Simulation summary

Within r2SCAN+rVV10, SbTeI (space group C2/m) is found to have an E_f of -0.26 eV atom⁻¹. In experiments on it, the formation enthalpy is -55.9 kJ/mol, or -0.193 eV per atom (at 298 K, by electromotive force measurements).

Li2Pt3B (space group P4_332) was studied in r2SCANh, where its E_f equals -0.64 eV atom⁻¹.

Within OFR2, Co2FeGa (space group Fm-3m) is found to have an E_f of -0.26 eV atom⁻¹. Experimentally, Co2FeGa (Fm-3m) has a formation enthalpy of -103 kJ/mol (give or take 0.027, at 298 K, by direct synthesis calorimetry).

NiSO4 (space group Cmcm) was studied in r2SCANh, where its E_f equals -1.54 eV atom⁻¹. Measurements on NiSO4 (Cmcm) find a formation enthalpy of -216 kcal/mol (298 K).

Within rVV10, NaOsO3 (space group Pnma) is found to have an E_f of -1.46 eV atom⁻¹.

Within DFT (PBE), wurtzite CdSe (space group P63mc) is found to have an E_f of -0.63 eV atom⁻¹. Experimentally, it has a formation enthalpy of -140 kJ/mol, or -0.75 eV/atom (298 K, thermochemical tables).

orthorhombic PdS2 was studied in DFT (r2SCAN), where its E_f equals -0.34 eV atom⁻¹. Experiment gives it a formation enthalpy of -81.2 kJ/mol, or -0.281 eV/atom (298 K).

Within rVV10, LuFe2O4 (space group R-3m) is found to have an E_f of -2.16 eV atom⁻¹.